At the r2SCAN+SOC level, Cu2GeTe3 (space group Imm2) (-2.25% uniaxial strain along [001]) shows a volume of 26.7 Å³ per atom.
According to rVV10, monoclinic HgCN<sub>2</sub> (space group P2<sub>1</sub>/c) (uniaxial strain ε = -2.4% along [001]) has an energy relative to the unstrained cell of 0.706 meV/atom and a uniaxial stress, positive in tension of -0.615 GPa.
According to optPBE-vdW, orthorhombic intermetallic ScRuNiZn (space group Pmmm) has a density of states within about 0.2 eV of the Fermi level of 0.508 states/eV per atom and a mean Fermi velocity of 4.096 10⁵ m/s.
According to PET-OMat-S (machine-learned potential), monoclinic Pb<sub>2</sub>SeS<sub>3</sub> (space group Pm) has a highest zone-centre vibration of the computed cell of 463.0 cm⁻¹.
In the lab, VPd3 (I4/mmm) shows a longitudinal speed of sound of 5.137 km/s (polycrystal, ultrasonic) and a transverse speed of sound of 2.664 km/s (polycrystal, ultrasonic). At the optB88-vdW level, L12 VPd<sub>3</sub> shows an elastic constant C12 of 148.7 GPa, an elastic constant C44 of 107.2 GPa, a largest spin moment on one atom of 1.368 μB, a Poisson's ratio (Hill average) of 0.308, a longitudinal speed of sound in a polycrystal of 5.301 km/s and a transverse speed of sound in a polycrystal of 2.792 km/s.
At the r2SCAN-L level, HfRhIrSn (space group F-43m) shows a formation energy of -0.67 eV per atom.
According to vdW-DF3-opt1, HfTiAsP (space group P63mc) has a theoretical band gap of 0.00 eV.
At the GW (G0W0 from r2SCAN) level, trigonal BiSbSSe<sub>2</sub> (space group P3m1) (in the unit cell of InSbSSe<sub>2</sub>) shows a theoretical smallest direct gap of 0.312 eV.
At the HSEsol level, hexagonal intermetallic LaAg<sub>3</sub>Zn<sub>2</sub> (space group P6/mmm) shows a theoretical band gap of 0.00 eV.
According to PET-OMat-S (machine-learned potential), rhombohedral titanium nitride (Ti<sub>3</sub>N<sub>4</sub>) (space group R-3m) has a shear modulus (Hill average) of 71.90 GPa, a Young's modulus (Hill average) of 194.0 GPa, an elastic constant C11 of 397.6 GPa, an elastic constant C12 of 177.1 GPa, an elastic constant C13 of 144.6 GPa and an elastic constant C33 of 257.5 GPa.
As measured, unstrained Cu2CdSnSe4 (tetragonal, I-42m) has a band gap of 0.89 eV. At the TPSSh level, stannite Cu2CdSnSe4 (space group I-42m) (-2.4% biaxial strain in the (100) plane) shows a theoretical band gap of 0.31 eV.
In the lab, AlN (F-43m) shows a highest zone-centre phonon of 646 cm⁻¹ (film, infrared spectroscopic ellipsometry). At the PBEsol level, cubic aluminum nitride (AlN) (space group F-43m) (under an applied pressure of 6 GPa) (remark: without LO-TO splitting) shows a highest zone-center phonon of 679 cm⁻¹.
At the PET-OMat-S (machine-learned potential) level, rock-salt ZnO (space group Fm-3m) (+1% uniaxial strain along [001], other dimensions held) shows a lowest optical phonon at the zone centre (negative if imaginary) of 178.8 cm⁻¹.
According to LDA, monoclinic NaAl<sub>2</sub>S<sub>3</sub>I (space group Cm) (-2.25% equibiaxial strain in (001), other strain components zero) has a theoretical band gap of 2.27 eV.
In the lab, V3Si (Pm-3n) shows a volume of 13.24 Å³/atom (diffraction). At the HSE06 level, A15 V3Si (space group Pm-3n) shows a volume of 12.7 Å³ per atom.
At the LDA level, hexagonal molybdenum selenide (MoSe<sub>2</sub>) (space group P6<sub>3</sub>mc) shows a lowest optical phonon at the zone centre (negative if imaginary) of 31.40 cm⁻¹.